First-principles data

Formula  Symmetry  System  Functional  Computed smallest direct gap [eV]  experiment
monoclinic Ga5AlN6  Cm, monoclinic  (100)-plane biaxial strain: +3%  HSE06@PBE  2.735  -
R-niobium pentoxide  C2/m, monoclinic  +0.5% uniaxial strain parallel to [010]  DFT-PBE  2.864  unstrained Nb2O5 (orthorhombic T-phase, Pbam): band gap = 3.42 eV (powder, UV-vis spectroscopy)
orthorhombic silica  Ima2, orthorhombic  -  HSEsol  7.719  SiO2 (P42/mnm): optical gap = 8.75 eV (single crystal, 290 K, optical absorption threshold)
hexagonal SiSbAsO7  P6_3, hexagonal  (11-20)-plane biaxial strain: +2.4%  HSE06@PBE  3.587  -
LaGaO3  Pm-3m  at 6 GPa  HSE06@PBE  5.350  LaGaO3 (Pnma) at ambient pressure: band gap = 4.4 eV
alpha-germanium telluride  -  +2.25% biaxial strain parallel to (0001), zero out-of-plane strain  HSE06@PBE  1.127  -
orthorhombic Cd4HgSe2Te3  Imm2, orthorhombic  (100)-plane biaxial strain: -0.5%  DFT (r2SCAN)  0.548  -
rhombohedral aluminum fluoride  -  pressurized to 8 GPa  PBE0@PBE  11.61  AlF3 (R-3c) at ambient pressure: band gap = 11.0 eV (approximate value)
MgCd3ZnTe5  Cm  +2% biaxial strain in the (001) plane, other dimensions held  DFT-PBEsol  0.876  -
monoclinic SnPbBr4  P2/m, monoclinic  -  HSE06@PBE  2.885  -
cubic Li5BiO  F-43m, cubic  -  DFT (r2SCAN)  0.603  -
WMoS3Se  -  2D form, uniaxial strain of -1.6% in the sheet plane, transverse to the shortest primitive vector  DFT (LDA)  1.712  -